First-principles data

1. B2PSb [R3m], -1.5% uniaxial strain along [0001]: PBEsol unit cell dimension a 3.459 angstrom, unit cell dimension c 16.74 angstrom, mass density 5.007 g cm⁻³, avg. NN distance r_NN 2.017 angstrom, shortest bond length from B to its first coordination sphere 1.911 angstrom, maximum distance from B to its first-shell neighbors 2.250 angstrom
2. D022 tantalum trialuminide, P = 9 GPa: PBEsol unit cell dimension a 3.757 angstrom, unit cell dimension c 8.333 angstrom, mass density 7.393 g cm⁻³, avg. NN distance r_NN 2.657 angstrom, shortest bond length from Al to its first coordination sphere 2.657 angstrom, maximum distance from Al to its first-shell neighbors 2.805 angstrom; vs experimental value: TaAl3 (I4/mmm) at ambient pressure: density = 7.02 g/cm³ (given as specific gravity); TaAl3 (tI8, I4/mmm) at ambient pressure: a = 3.84 Å
3. rock-salt potassium fluoride, P = 5 GPa: PBEsol unit cell dimension a 5.099 angstrom, mass density 2.911 g cm⁻³, avg. NN distance r_NN 2.550 angstrom, shortest bond length from K to its first coordination sphere 2.550 angstrom, maximum distance from K to its first-shell neighbors 2.550 angstrom, volume strain ε_V -10.56 %; vs experimental value: KF (Fm-3m) at ambient pressure: a = 5.33 Å; KF (NaCl type, Fm-3m) at ambient pressure: density = 2.48 g/cm³ (293 K)
4. otavite (cadmium carbonate) [R3̄c, No. 167], P = 6 GPa: PBEsol unit cell dimension a 4.933 angstrom, unit cell dimension c 15.46 angstrom, mass density 5.271 g cm⁻³, avg. NN distance r_NN 1.482 angstrom, shortest bond length from Cd to its first coordination sphere 2.253 angstrom, maximum distance from Cd to its first-shell neighbors 2.253 angstrom; vs experimental value: CdCO3 (calcite type, R-3c) at ambient pressure: a = 4.923, c = 16.287 Å; CdCO3 (otavite, R-3c) at ambient pressure: density = 5.03 g/cm³ (calculated from X-ray cell)
5. 3R-LaCuO₂, P = 16 GPa: r2SCAN unit cell dimension a 3.674 angstrom, unit cell dimension c 16.53 angstrom, mass density 6.047 g cm⁻³, avg. NN distance r_NN 1.902 angstrom, shortest bond length from O to its first coordination sphere 1.755 angstrom, maximum distance from O to its first-shell neighbors 1.755 angstrom; vs experimental value: LaCuO2 (delafossite, R-3m) at ambient pressure: a = 3.833, c = 17.092 Å
6. ZrNb₂CN₂ [I4/mmm, No. 139]: r2SCAN unit cell dimension a 3.194 angstrom, unit cell dimension c 13.45 angstrom, mass density 7.673 g cm⁻³, avg. NN distance r_NN 2.202 angstrom
7. MgBe2N2 [P-3m1], at 3 GPa: PBEsol unit cell dimension a 2.925 angstrom, unit cell dimension c 5.039 angstrom, mass density 3.128 g cm⁻³, avg. NN distance r_NN 1.842 angstrom, shortest bond length from Mg to its first coordination sphere 2.190 angstrom, maximum distance from Mg to its first-shell neighbors 2.190 angstrom; vs experimental value: MgBe2N2 (P-3m1) at ambient pressure: a = 2.955, c = 5.088 Å (diffraction)
8. KYS₂ [R3̄m, No. 166], (0001)-plane biaxial strain: +1.5%: PBEsol unit cell dimension a 4.051 angstrom, unit cell dimension c 21.49 angstrom, mass density 3.134 g cm⁻³, avg. NN distance r_NN 2.855 angstrom, shortest bond length from S to its first coordination sphere 2.751 angstrom, maximum distance from S to its first-shell neighbors 2.751 angstrom; vs experimental value: unstrained KYS2 (α-NaFeO2 type, R-3m): a = 4.022 Å (X-ray diffraction)
9. zinc-blende ZnSe [F-43m], -2% uniaxial strain along [111]: PBEsol unit cell dimension a 5.612 angstrom, mass density 5.426 g cm⁻³, avg. NN distance r_NN 2.420 angstrom, shortest bond length from Se to its first coordination sphere 2.420 angstrom, maximum distance from Se to its first-shell neighbors 2.434 angstrom, mean transverse strain ε_trans 0.521 %; vs experimental value: unstrained ZnSe (cubic, F-43m): a = 5.667 Å; unstrained ZnSe (zincblende, F-43m): density = 5.27 g/cm³
10. cubic boron nitride: PBEsol unit cell dimension a 3.607 angstrom, mass density 3.511 g cm⁻³, avg. NN distance r_NN 1.562 angstrom, avg. distance from N to its 4 NNs 1.562 angstrom; vs experimental value: a = 3.617 Å (X-ray diffraction), density = 3.49 g/cm³ (cubic (c-BN))
11. hcp Cd [P63/mmc]: PBEsol unit cell dimension a 2.937 angstrom, unit cell dimension c 5.646 angstrom, mass density 8.851 g cm⁻³, avg. NN distance r_NN 2.937 angstrom; vs experimental value: a = 2.98, c = 5.62 Å (hexagonal), density = 8650 kg/m³, or 8.65 g/cm³ (hcp, 293 K)
12. AlB2-type scandium diboride [P6/mmm, No. 191], P = 6 GPa: PBEsol unit cell dimension a 3.099 angstrom, unit cell dimension c 3.445 angstrom, mass density 3.858 g cm⁻³, avg. NN distance r_NN 2.021 angstrom, shortest bond length from B to its first coordination sphere 1.789 angstrom, maximum distance from B to its first-shell neighbors 1.789 angstrom; vs experimental value: ScB2 (AlB2 type, P6/mmm) at ambient pressure: a = 3.146, c = 3.517 Å, density = 3.67 g/cm³ (298 K)
13. β-silver iodide [P6₃mc, No. 186], P = 1 GPa: PBEsol unit cell dimension a 4.516 angstrom, unit cell dimension c 7.388 angstrom, mass density 5.976 g cm⁻³, avg. NN distance r_NN 2.767 angstrom, shortest bond length from Ag to its first coordination sphere 2.767 angstrom, maximum distance from Ag to its first-shell neighbors 2.768 angstrom; vs experimental value: AgI (iodargyrite, P63mc) at ambient pressure: density = 5.684 g/cm³; AgI (wurtzite, P63mc) at ambient pressure: a = 4.59, c = 7.53 Å (X-ray diffraction)
14. Cd2ZnTe3 [I-4m2]: PBEsol unit cell dimension a 4.481 angstrom, unit cell dimension c 19.15 angstrom, mass density 5.815 g cm⁻³, avg. NN distance r_NN 2.727 angstrom
15. hcp silver, P = 1.5 GPa: PBEsol unit cell dimension a 2.839 angstrom, unit cell dimension c 4.718 angstrom, mass density 10.88 g cm⁻³, avg. NN distance r_NN 2.839 angstrom, shortest bond length from Ag to its first coordination sphere 2.839 angstrom, maximum distance from Ag to its first-shell neighbors 2.872 angstrom; vs experimental value: Ag (Fm-3m) at ambient pressure: density = 10.5 g/cm³ (pure); Ag (P63/mmc) at ambient pressure: a = 2.93, c = 4.79 Å (diffraction)
16. gallium arsenide: PBEsol unit cell dimension a 5.690 angstrom, mass density 5.216 g cm⁻³, avg. NN distance r_NN 2.464 angstrom; vs experimental value: a = 5.654 Å (zincblende), density = 5.32 g/cm³ (zincblende, 300 K)
17. RbLiS [P4/nmm, No. 129]: PBEsol unit cell dimension a 4.366 angstrom, unit cell dimension c 7.194 angstrom, mass density 3.014 g cm⁻³, avg. NN distance r_NN 2.777 angstrom; vs experimental value: a = 4.424, c = 7.255 Å (diffraction)
18. ordered Cd₀.₅Zn₀.₅S [P4̄m2, No. 115]: PBEsol unit cell dimension a 3.928 angstrom, unit cell dimension c 5.654 angstrom, mass density 4.606 g cm⁻³, avg. NN distance r_NN 2.380 angstrom, shortest bond length from Cd to its first coordination sphere 2.508 angstrom, maximum distance from Cd to its first-shell neighbors 2.508 angstrom
19. α-aluminum fluoride, (0001)-plane biaxial strain: +1.5%: PBEsol unit cell dimension a 5.020 angstrom, unit cell dimension c 12.45 angstrom, mass density 3.079 g cm⁻³, avg. NN distance r_NN 1.809 angstrom, shortest bond length from Al to its first coordination sphere 1.809 angstrom, maximum distance from Al to its first-shell neighbors 1.809 angstrom; vs experimental value: unstrained AlF3 (D0_14, R-3c): a = 4.92, c = 12.48 Å; unstrained AlF3 (R-3c): density = 3.07 g/cm³ (288 to 298 K)
20. monoclinic Ga2S3 [Cc]: PBEsol unit cell dimension a 11.10 angstrom, b 6.380 angstrom, unit cell dimension c 6.997 angstrom, mass density 3.686 g cm⁻³, conventional-cell β 121.0 °; vs experimental value: a = 11.117, b = 6.404, c = 7.03 Å (powder, X-ray diffraction, on the paper's own axes), density = 3.7 g/cm³
21. aluminum nitride, [11̄00] axis strained uniaxially by +1.2%: PBEsol unit cell dimension a 3.140 angstrom, unit cell dimension c 4.976 angstrom, mass density 3.229 g cm⁻³, avg. NN distance r_NN 1.896 angstrom, shortest bond length from Al to its first coordination sphere 1.896 angstrom, maximum distance from Al to its first-shell neighbors 1.906 angstrom; vs experimental value: unstrained AlN (2H, P63mc): a = 3.11, c = 4.98 Å; unstrained AlN (hexagonal, P63mc): density = 3.26 g/cm³ (theoretical)
22. AlBPSb [P3m1, No. 156], [0001] axis strained uniaxially by +1.6%: PBEsol unit cell dimension a 3.740 angstrom, unit cell dimension c 6.435 angstrom, mass density 4.058 g cm⁻³, avg. NN distance r_NN 2.162 angstrom, shortest bond length from B to its first coordination sphere 2.000 angstrom, maximum distance from B to its first-shell neighbors 2.000 angstrom
23. TiAgAl₂ [P6̄m2, No. 187]: PBEsol unit cell dimension a 2.887 angstrom, unit cell dimension c 8.902 angstrom, mass density 5.418 g cm⁻³, avg. NN distance r_NN 2.776 angstrom
24. A15 V₃Ge [Pm3̄n, No. 223]: PBEsol unit cell dimension a 4.703 angstrom, mass density 7.196 g cm⁻³, avg. NN distance r_NN 2.421 angstrom; vs experimental value: a = 4.78 Å (A15)